compound  symmetry  case  functional  remark  result  observed
HfW2N  Cmmm  -  DFT-PBEsol  without LO-TO splitting  top zone-centre optical mode 618 1/cm  -
FrYSe2  R-3m  +0.8% uniaxial strain along [11-20]  DFT-r2SCAN  -  atomic volume 33.6 Å³/atom  -
Y2Hf2RuIr3  I4mm  -  MACE-MPA-0 (machine-learned potential)  -  atomic volume 18.8 Å³/atom  -
orthorhombic AuAg  No. 51  -  DFT-r2SCAN  -  electron-phonon coupling constant λ 0.181; 300 K electron mean free path 33.89 nm  -
Hf3Sn  P63/mmc  -  SCAN  -  density of states within about 0.2 eV of the Fermi energy 0.738 states/eV per atom  -
rhombohedral LaBN2  No. 166  ε_biax = -1.5% in the (10-10) plane  DFT-r2SCAN  -  atomic volume 16.5 Å³/atom  unstrained LaBN2 (P-1): volume = 12.64 Å³/atom (diffraction)
PbRuTeO6  P312  +2% biaxial strain in the (0001) plane  DFT-r2SCAN  without LO-TO splitting  top zone-centre optical mode 645 1/cm  -
tetragonal Ti2ZrNi4Sb4  No. 121  shear strain of +1.5% between the [100] and [001] directions  DFT-r2SCAN  -  theoretical lowest direct bandgap 1.127 eV  -
monoclinic HfZrSe2Te2  No. 6  -  BEEF-vdW  -  E_form -1.08 eV/atom  -
MgGa4O7  C2/c  -  DFT-PBEsol  without LO-TO splitting  top zone-centre optical mode 772 1/cm  -
monoclinic SrPb5S6  No. 12  at 1.5 GPa  DFT-HSE06  -  theoretical lowest direct bandgap 1.466 eV  -
TiTaNb  I4mm  -  DFT (LDA)  -  density of states within about 0.2 eV of the Fermi energy 1.762 states/eV per atom; average Fermi velocity 3.339 10⁵ m/s; orientationally averaged unscreened plasma frequency 6.520 eV; in-plane Drude plasma frequency 7.035 eV; bare c-axis plasma frequency ω_p,c 5.342 eV; orientation-averaged ρλ product 4.730 10⁻¹⁶ Ω m²  -
orthorhombic LaCeIr2Ga6  No. 38  +2% equibiaxial strain in (001), other strain components zero  DFT-PBEsol  without LO-TO splitting  top zone-centre optical mode 245 1/cm  -
trigonal TiNbSi3C5  No. 156  -  MS2  -  theoretical band gap 0.00 eV  -
trigonal BaMnWO6  No. 149  under uniaxial strain of +2% in the [11-20] direction, other dimensions fixed  HSEsol  -  magnetic moment 0.33 μB/atom  -
trigonal Ca3YAl8  No. 156  -  PET-OMat-S (machine-learned potential)  without LO-TO splitting  top zone-centre optical mode 338 1/cm  -